Calculated properties

PBE predicts that GaY2N3 (P3m1) has an atomic volume of 16 Å3/atom. PBEsol predicts that MoZr4N5 (Immm) has an atomic volume of 11 Å3/atom. Experimentally, MgTi2O5 (Cmcm) has a volume of 11.37 Å³/atom (diffraction). PET-OMAD-S (machine-learned potential) gives karrooite (MgTi2O5) an atomic volume of 11 Å3/atom. PBEsol predicts that YScAlN3 (Imm2) (-2% biaxial strain in the (010) plane) has an atomic volume of 11 Å3/atom. r²SCAN predicts that SrAl2Ga2 (P-3m1) has an atomic volume of 24 Å3/atom. Experiment gives unstrained LiHg (Pm-3m) a volume of 17.76 Å³/atom (diffraction). rVV10 predicts that B2 LiHg ([110] axis strained uniaxially by -0.75%) has an atomic volume of 19 Å3/atom. r2SCAN+rVV10 gives K5AgTe3 (P-62m) an atomic volume of 42 Å3/atom. PBEsol gives CuAgCl2 (P-4m2) (under 1 GPa pressure) an atomic volume of 21 Å3/atom. PBEsol gives FeCoB (Fmmm) an atomic volume of 9 Å3/atom. PBE gives Hf9Ru4Fe (P63/mmc) an atomic volume of 19 Å3/atom. Experiment gives HfSiO4 (I41/amd) a volume of 10.73 Å³/atom (diffraction). PBEsol gives HfSiO4 (F222) an atomic volume of 18 Å3/atom. PBEsol gives RbNaO (P4/nmm) an atomic volume of 22 Å3/atom. Experimentally, LiV2O4 (Fd-3m) has a volume of 10.00 Å³/atom (295 K, diffraction). PBEsol predicts that LiV2O4 (Fd-3m) has an atomic volume of 10 Å3/atom. PBEsol predicts that Na2TiO3 (C2/c) ([001] axis strained uniaxially by +1%) has an atomic volume of 11 Å3/atom. PBEsol predicts that Cd2NF (R-3m) (+0.5% uniaxial strain along [0001]) has an atomic volume of 14 Å3/atom. PBE gives CaCuSe2 (P4/mmm) an atomic volume of 24 Å3/atom. PET-MAD-S 1.6 (machine-learned potential) predicts that Ni2Pt2GeSi3 (Pm) (under 2.5 GPa pressure) has an atomic volume of 14 Å3/atom. Measurements on PdSn (Pnma) find a volume of 18.74 Å³/atom (diffraction). TPSS gives PdSn (R-3m) an atomic volume of 19 Å3/atom. r2SCAN+D3(BJ)-ATM predicts that KLaHf2O6 (P4/mmm) (under 3 GPa pressure) has an atomic volume of 14 Å3/atom. LDA gives TaW (Cmmm) an atomic volume of 16 Å3/atom. PBE gives Pb2SSe (Pmm2) ([010] axis strained uniaxially by +1%) an atomic volume of 29 Å3/atom. When MoO2 (P42/mnm) is measured, the volume is 11.02 Å³/atom (diffraction). PET-OMat-S (machine-learned potential) gives rutile MoO2 (P42/mnm) an atomic volume of 12 Å3/atom. As measured, unstrained MnSnO3 (R-3) has a volume of 12.02 Å³/atom (diffraction). rigid-ion Morse (force field) gives ilmenite-type MnSnO3 ([1-100] axis strained uniaxially by +0.75%) an atomic volume of 12 Å3/atom. r²SCAN gives Al3PAs2 (P3m1) an atomic volume of 22 Å3/atom. PBE predicts that FeCoPtNi (P4mm) has an atomic volume of 13 Å3/atom. Experimentally, unstrained SiC (P3m1) has a volume of 10.35 Å³/atom (diffraction). PBE predicts that 33R-SiC (R3m) ([1-100] axis strained uniaxially by -1%) has an atomic volume of 10 Å3/atom. rigid-ion Morse (force field) predicts that Sn3SiO8 (Cmmm) has an atomic volume of 11 Å3/atom. optB88-vdW gives Ba2HfPbO6 (I4/m) an atomic volume of 16 Å3/atom. Experimentally, unstrained C (Fd-3m) has a volume of 5.67 Å³/atom (283 K, diffraction). LDA predicts that C (R-3m) ([1-100] axis strained uniaxially by +1%) has an atomic volume of 9 Å3/atom. SevenNet-l3i5 (machine-learned potential) gives RhCo (Fd-3m) an atomic volume of 13 Å3/atom. SevenNet-0 (machine-learned potential) predicts that CrFeHgZn (P4mm) (at 6 GPa) (remark: not the ground state) has an atomic volume of 14 Å3/atom. PBE gives Pb2FeI6 (Fm-3m) an atomic volume of 35 Å3/atom.